Q: What does r²SCAN give for K6Ti2O7 in P21/c, #14?
A: The elastic shear modulus is 18 GPa and the modulus of elasticity is 47 GPa.

Task: estimate the GGA-PBEsol result for Mo3Se4 in R-3.
Answer: elastic shear modulus 20 GPa and modulus of elasticity 52 GPa

Task: estimate the r²SCAN result for Th2Ni5B4 in C2/m, #12.
Answer: elastic shear modulus 73 GPa and modulus of elasticity 191 GPa

Q: What does r²SCAN give for Mn4GaAl in P-1, #2?
A: The elastic shear modulus is 56 GPa and the modulus of elasticity is 138 GPa.

Task: estimate the r²SCAN result for HfFe3 in P63/mmc, #194.
Answer: elastic shear modulus 91 GPa and modulus of elasticity 230 GPa

Task: estimate the r²SCAN+rVV10 result for CuAl3P2Se2 in P-4m2, #115.
Answer: elastic shear modulus 39 GPa and modulus of elasticity 101 GPa

Q: What does r²SCAN give for calcium metagermanate perovskite in Pnma, #62?
A: The elastic shear modulus is 116 GPa and the modulus of elasticity is 292 GPa.
Experiment gives it a shear modulus of 109.5 GPa (ultrasonic interferometry with synchrotron X-rays).

Q: What does r²SCAN+rVV10 give for Dy2O2(CN2) in P-3m1?
A: The elastic shear modulus is 22 GPa and the modulus of elasticity is 61 GPa.

Task: estimate the r²SCAN+rVV10 result for sodium hexafluoroarsenate (NaAsF6) in R-3, #148.
Answer: elastic shear modulus 13 GPa and modulus of elasticity 31 GPa

Q: What does r²SCAN+rVV10 give for cesium thiocyanate (CsSCN) in Pnma, #62?
A: The elastic shear modulus is 6 GPa and the modulus of elasticity is 16 GPa.

Q: What does r²SCAN give for α-Sr2VO4?
A: The elastic shear modulus is 79 GPa and the modulus of elasticity is 201 GPa.

Task: estimate the r²SCAN result for RbPbAsO4 in Pnma, #62.
Answer: elastic shear modulus 16 GPa and modulus of elasticity 41 GPa

Task: estimate the r²SCAN result for Fe11Ir5 in P4/mmm, #123.
Answer: elastic shear modulus 107 GPa and modulus of elasticity 276 GPa

Task: estimate the r²SCAN result for BaDy2Te4 in Pnma.
Answer: elastic shear modulus 22 GPa and modulus of elasticity 57 GPa

Q: What does r²SCAN give for LiAuGa in P-6m2, #187?
A: The elastic shear modulus is 23 GPa and the modulus of elasticity is 63 GPa.

Task: estimate the r²SCAN+rVV10 result for C6H4N2S4 in P21/c, #14.
Answer: elastic shear modulus 7 GPa and modulus of elasticity 18 GPa

Task: estimate the r²SCAN result for NbCuSi in Pnma.
Answer: elastic shear modulus 104 GPa and modulus of elasticity 266 GPa

Task: estimate the r²SCAN result for CuPtPS2 in Cmc21, #36.
Answer: elastic shear modulus 56 GPa and modulus of elasticity 147 GPa

Task: estimate the r²SCAN result for cubic antiperovskite manganese copper nitride.
Answer: elastic shear modulus 99 GPa and modulus of elasticity 237 GPa

Task: estimate the r²SCAN result for SrCu2GeS4 in P3221.
Answer: elastic shear modulus 33 GPa and modulus of elasticity 85 GPa

Q: What does r²SCAN+rVV10 give for Ca2Zn5Ge3 in Ibam?
A: The elastic shear modulus is 46 GPa and the modulus of elasticity is 114 GPa.

Q: What does r²SCAN+D4 give for Ta4SeS in P4mm, #99?
A: The elastic shear modulus is 55 GPa and the modulus of elasticity is 135 GPa.

Q: What does r²SCAN+U give for LiNi3AlO5 in C2/m, #12?
A: The elastic shear modulus is 115 GPa and the modulus of elasticity is 288 GPa.

Q: What does r²SCAN+rVV10 give for Li4Hf3S8 in R-3m, #166?
A: The elastic shear modulus is 39 GPa and the modulus of elasticity is 95 GPa.